Task: estimate the PBE+D3(BJ) result for a 2D form of WSSe (R3m, No. 160) (3 monolayers) (remark: doubtful).
Answer: VBM depth below vacuum 3.5 eV

Q: What does optB88-vdW give for the (100) GeSiO₄ surface (P4̄2₁m, No. 113) (8.5 Å thick layer)?
A: The VBM depth below vacuum is 8.5 eV.

Q: What does rSCAN give for a film with its surfaces parallel to the (112̄0) planes of GaInN₂ (≈8-Å-thick layer, indices in the ordered crystal's lattice basis)?
A: The VBM depth below vacuum is 5.6 eV.

Task: estimate the GGA-PBEsol result for a (110) film of InAs (about 9 Å thick, with Sb for the outermost As).
Answer: VBM depth below vacuum 4.5 eV

Task: estimate the GGA-PBEsol result for the (100) surface of Zn3S2Se (Imm2) (7.7 Å film).
Answer: VBM depth below vacuum 5.9 eV

Q: What does GGA-PBEsol give for the (010) Al₂GaSb₃ surface (Cm, No. 8) (13.0 Å thick layer)?
A: The VBM depth below vacuum is 4.7 eV.

Task: estimate the LDA result for the (110) AlInAsSb surface (P222₁, No. 17) (13.1 Å thick layer).
Answer: VBM depth below vacuum 5.1 eV

Task: estimate the AM05 result for the (110) rutile GeO₂ surface (9.4 Å thick layer).
Answer: VBM depth below vacuum 7.5 eV

Q: What does LDA give for a 2D form of 3R-MoS₂ (2 monolayers) (remark: doubtful)?
A: The VBM depth below vacuum is 5.4 eV.
When MoS2 (2H monolayer, P63/mmc) is measured, the ionisation energy is 6.02 eV (monolayer, UPS).

Q: What does LDA give for a 2D form of PtSnS₂Se₂ (P2/m, No. 10) (1 layer thick)?
A: The VBM depth below vacuum is 6.1 eV.

Q: What does LDA give for a 2D form of ZrHf₂S₂Se₄ (Cm, No. 8) (1 layer thick)?
A: The VBM depth below vacuum is 5.8 eV.

Q: What does GGA-PBEsol give for the (101̄0) Ca₂NH surface (P3̄m1, No. 164) (9.0 Å thick layer)?
A: The VBM depth below vacuum is 2.5 eV.

Q: What does WC give for the (010) SnGe₅ surface (Imm2, No. 44) (film thickness: 18.5 Å, termination: H)?
A: The VBM depth below vacuum is 4.1 eV.

Q: What does PBE+D3(BJ) give for the (001) Zn₂Mg₃O₅ surface (Immm, No. 71) (7.5 Å thick layer)?
A: The VBM depth below vacuum is 4.1 eV.

Task: estimate the HSE06@PBE result for the (110) zinc blende SiC surface (film thickness: 6.2 Å, termination: H).
Answer: VBM depth below vacuum 5.8 eV

Q: What does PBE+D3(BJ) give for a 2D form of TeSeO₆ (C2, No. 5) (2 monolayers)?
A: The VBM depth below vacuum is 9.1 eV.

Q: What does r²SCAN give for the (112̄0) AlGaP₂ surface (P3m1, No. 156) (5.8 Å thick layer)?
A: The VBM depth below vacuum is 6.0 eV.

Task: estimate the GGA-PBE result for the (101̄0) SiPb surface (P6₃mc, No. 186) (3.8 Å thick layer).
Answer: VBM depth below vacuum 4.7 eV

Q: What does optB88-vdW give for a 2D form of PtHfS₂Se₂ (Pm, No. 6) (1 layer thick) (remark: doubtful)?
A: The VBM depth below vacuum is 5.9 eV.

Q: What does HSE06@PBE give for a 2D form of CdI2-type PtO₂ (2 monolayers)?
A: The VBM depth below vacuum is 8.0 eV.

Q: What does GGA-PBEsol give for the (100) surface of InAl2P3 (I-4m2) (7.9 Å film)?
A: The VBM depth below vacuum is 5.5 eV.

Task: estimate the LDA result for the (11-20) surface of InAl2BSb4 (R3m) (4.2 Å film).
Answer: VBM depth below vacuum 5.2 eV

Q: What does GGA-PBEsol give for the (010) surface of PbHfS3 (Pnma) (5.7 Å film)?
A: The VBM depth below vacuum is 5.8 eV.

Task: estimate the GGA-PBE result for the (010) surface of GeSnO4 (Cmmm) (9.8 Å film).
Answer: VBM depth below vacuum 7.1 eV